Computed values

GGA-PBE predicts that half-Heusler TiFeSb has a lattice constant a of 5.970 Å.
GGA-PBE gives the (0001) surface of alpha-quartz GeO2 (P3221) (7.6 Å film) an electron affinity of 5.36 eV.
LDA predicts that C (Fd-3m) has a shear modulus (Hill average) of 550.5 GPa, a Young's modulus (Hill average) of 1183 GPa, an elastic constant C11 of 1109 GPa, an elastic constant C12 of 140.7 GPa, an elastic constant C44 of 599.9 GPa and a Poisson's ratio (Hill average) of 0.074. In the lab, it shows a shear modulus of 535.7 GPa (diamond, isotropic polycrystal average), a Young's modulus of 1200 GPa (diamond, natural diamond), a C11 of 1076 GPa (diamond, single crystal, 298 K, adiabatic), a C12 of 124.8 GPa (diamond, single crystal, isotopically pure 12C, Brillouin scattering), a C44 of 578 GPa (single crystal, 300 K) and a Poisson's ratio of 0.07 (diamond, indenter).
r2SCAN+SOC predicts that tin substituting for indium in hexagonal LuPdIn (P-62m, No. 189) (16.7% Sn) has a density of states within about 0.4 eV of the Fermi level of 0.480 states/eV per atom.
GGA-PBEsol predicts that vanadium substituting for titanium in La2Ti2O7 pyrochlore (1 in 8) has a substitution energy of 2.62 eV.
rev-vdW-DF2 gives a neutral tellurium-on-selenium antisite in hexagonal NbMoSe2Te2 (P-6m2, No. 187) (24-atom cell) a mean outward shift of the defect site's first shell of neighbours of 0.106 Å and a largest shift of a host atom of 0.113 Å.
GGA-PBEsol predicts that the (010) facet of orthorhombic Ta2WCN2 (Amm2, No. 38) (4.6 Å film) has a work function of 4.39 eV.
GGA-PBE predicts that the (010) facet of monoclinic IrPtSi2 (P21/m, No. 11) (5.3 Å film) has a work function of 4.81 eV.
PBE+U gives iron substituting for zinc in hexagonal ZnS (25% Fe) a net spin moment of the cell of 4 μB and a largest spin moment on one atom of 3.462 μB.
GGA-PBE predicts that the (0001) facet of C40 NbSi2 (11.0 Å film) has a mean distance to the nearest neighbour of 2.590 Å, a distance between the film's outermost nuclei of 8.894 Å and a shortest distance between two atoms of 2.561 Å.
WC gives the (010) facet of monoclinic ordered Ga0.5Al0.5Sb (Cm, No. 8) (8.2 Å film) (remark: doubtful: it includes the strain energy of another functional's geometry) a surface energy of 0.54 J/m².
GGA-PBE gives the (11-20) facet of rhombohedral CoPtSi4 (R-3m, No. 166) (5.9 Å film) a density of states within about 0.2 eV of the Fermi level of 0.483 states/eV per atom.